Simulation summary

- hexagonal PdYP (P6$_3$/mmc, hexagonal), +3% biaxial strain in the (0001) plane: HISS (remark: doubtful: the k-mesh, or the interpolation on it, may be too coarse) density of states within about 0.2 eV of the Fermi level 0.239 states/eV per atom
- InBiO2 (R-3m): PBEsol density of states within about 0.2 eV of the Fermi level 0.147 states/eV per atom
- tetragonal ZnRh$_5$ (P4/mmm, tetragonal), +1.6% biaxial strain in the (001) plane: PBEsol density of states within about 0.2 eV of the Fermi level 1.281 states/eV per atom, energy relative to the unstrained cell 7.693 meV/atom, mean in-plane stress, positive in tension 5.208 GPa
- tetragonal InPd$_7$ (I4/mmm, tetragonal), +2% uniaxial strain along [100]: vdW-DF-C09 density of states within about 0.2 eV of the Fermi level 1.273 states/eV per atom
- tetragonal NbSe$_4$ (P4/mcc, tetragonal): HSE06 density of states within about 0.2 eV of the Fermi level 0.162 states/eV per atom
- FeCu2Ga4 (I4/mmm), on the lattice of FeCu2Al4: LDA density of states within about 0.2 eV of the Fermi level 0.521 states/eV per atom, spin polarisation near the Fermi level -36.46 %, largest spin moment on one atom 0.729 μB
- RhIr2Mg3 (P4/mmm), on the lattice of RhNi2Mg3: HSE06 density of states within about 0.2 eV of the Fermi level 0.360 states/eV per atom
- cubic AlMn$_2$V (Fm$\bar{3}$m, cubic): PBEsol (remark: doubtful) density of states within about 0.2 eV of the Fermi level 0.721 states/eV per atom, mean Fermi velocity 2.216 10⁵ m/s, spin polarisation near the Fermi level -90.72 %, largest spin moment on one atom 1.325 μB [experimental value: ordered moment = 1.5 μB (for Mn, give or take 0.3, by neutron diffraction)]
- hexagonal SnYCu (P6$_3$mc, hexagonal): HISS density of states within about 0.2 eV of the Fermi level 0.100 states/eV per atom
- triclinic Pb$_4$RuP$_4$ (P1, triclinic): rSCAN density of states within about 0.2 eV of the Fermi level 0.191 states/eV per atom
- tetragonal RuYLa$_2$Ba (P4/mmm, tetragonal): HISS+SOC density of states within about 0.2 eV of the Fermi level 0.784 states/eV per atom
- purple plague (Al$_2$Au) (Fm$\bar{3}$m, cubic): r2SCAN density of states within about 0.2 eV of the Fermi level 0.294 states/eV per atom, mean Fermi velocity 11.22 10⁵ m/s
- TiIr7 (Fm-3m), -2% biaxial strain in the (001) plane: OFR2 density of states within about 0.2 eV of the Fermi level 0.597 states/eV per atom, energy relative to the unstrained cell 24.07 meV/atom, mean in-plane stress, positive in tension -13.90 GPa
- Au2AgNiIn2 (C2), +3% biaxial strain in the (010) plane: r2SCAN density of states within about 0.2 eV of the Fermi level 0.401 states/eV per atom, energy relative to the unstrained cell 8.760 meV/atom, mean in-plane stress, positive in tension 1.847 GPa
- Ti4AlC2Se (P-6m2): r2SCAN density of states within about 0.2 eV of the Fermi level 0.245 states/eV per atom
- TaPt2Ni (I4/mmm): PBEsol density of states within about 0.2 eV of the Fermi level 0.415 states/eV per atom, mean Fermi velocity 4.902 10⁵ m/s, shear modulus (Hill average) 125.8 GPa, Young's modulus (Hill average) 328.4 GPa, elastic constant C11 384.9 GPa, elastic constant C12 236.8 GPa
- hexagonal GaZnHf$_4$N$_2$ (P$\bar{6}$m2, hexagonal): HSE06 density of states within about 0.2 eV of the Fermi level 0.241 states/eV per atom
- trigonal Au$_2$Ca$_2$PSb (P3m1, trigonal), at 4 GPa: WC density of states within about 0.2 eV of the Fermi level 0.053 states/eV per atom
- trigonal TiNb$_2$TaN$_4$ (P3m1, trigonal), on the lattice of TaNb2VN4: r2SCAN density of states within about 0.2 eV of the Fermi level 0.312 states/eV per atom
- tetragonal Al$_2$Ga$_3$N$_2$As$_3$ (I$\bar{4}$m2, tetragonal), on the lattice of Ga3Al2N2P3: r2SCAN+SOC density of states within about 0.2 eV of the Fermi level 0.050 states/eV per atom
- ZrMo2NbN4 (P4/mmm), on the lattice of ZrTi2NbN4: PBEsol density of states within about 0.2 eV of the Fermi level 0.618 states/eV per atom
- tetragonal Ag$_5$Ti (P4/mmm, tetragonal): vdW-DF2 density of states within about 0.2 eV of the Fermi level 0.782 states/eV per atom
- orthorhombic Al$_3$PtNb$_2$ (Cmmm, orthorhombic): BEEF-vdW density of states within about 0.2 eV of the Fermi level 0.328 states/eV per atom
- tetragonal ZnAgAu$_2$ (P4/mmm, tetragonal), at 12 GPa: HSE06 density of states within about 0.2 eV of the Fermi level 0.229 states/eV per atom, mean Fermi velocity 12.61 10⁵ m/s
- monoclinic AlGa$_3$SbN$_3$ (Pm, monoclinic): HISS density of states within about 0.2 eV of the Fermi level 0.122 states/eV per atom
- cubic ZnPtAuSc (F$\bar{4}$3m, cubic): LDA density of states within about 0.2 eV of the Fermi level 0.427 states/eV per atom, mean Fermi velocity 7.893 10⁵ m/s
- rhombohedral W$_3$Ti$_2$ (R$\bar{3}$m, rhombohedral): r2SCAN density of states within about 0.2 eV of the Fermi level 1.068 states/eV per atom, Drude plasma energy (mean over directions) 4.873 eV, Drude plasma energy (in the basal plane) 4.801 eV, Drude plasma energy (along c) 5.014 eV, resistivity times mean free path, ρλ (mean over directions) 8.149 10⁻¹⁶ Ω m², resistivity times mean free path, ρλ (in the basal plane) 8.344 10⁻¹⁶ Ω m²
- PtNiTe4 (P2/m): rVV10 density of states within about 0.2 eV of the Fermi level 0.532 states/eV per atom, shear modulus (Hill average) 26.57 GPa, Young's modulus (Hill average) 68.34 GPa, Poisson's ratio (Hill average) 0.286
- rhombohedral Ni$_3$C (R$\bar{3}$c, rhombohedral): rMS-RPBEl density of states within about 0.2 eV of the Fermi level 0.649 states/eV per atom
- tetragonal Zn$_2$SrP (I$\bar{4}$m2, tetragonal): SCAN+rVV10 density of states within about 0.2 eV of the Fermi level 0.319 states/eV per atom, mean Fermi velocity 5.959 10⁵ m/s
- cubic AlSrF$_6$ (Fm$\bar{3}$m, cubic): OFR2 density of states within about 0.2 eV of the Fermi level 1.639 states/eV per atom
- cubic AlLu (Pm$\bar{3}$m, cubic): LDA density of states within about 0.2 eV of the Fermi level 0.379 states/eV per atom, mean Fermi velocity 6.418 10⁵ m/s, shear modulus (Hill average) 41.08 GPa, Young's modulus (Hill average) 104.9 GPa, elastic constant C11 95.83 GPa, elastic constant C12 69.83 GPa